First-principles data

Ruddlesden-Popper Ba2PbO4, under +3.6% shear between [001] and [110] by PET-OMAD-S (machine-learned potential) (remark: without LO-TO splitting) → highest zone-center phonon 547 cm-1
ordered CuIn0.5Ga0.5O2 (#10) by PBE0 → computed smallest direct gap 2.821 eV
cubic ZnS by LDA (remark: without LO-TO splitting) → highest zone-center phonon 299 cm-1 [measured: highest zone-centre phonon 276.9 cm⁻¹ (inelastic neutron scattering at room temperature)]
intermetallic Fe3Co2Ni (#123) by revPBE → density of states within about 0.2 eV of the Fermi level 1.006 states/eV per atom, spin polarisation near the Fermi level -71.21 %, largest spin moment on one atom 2.806 μB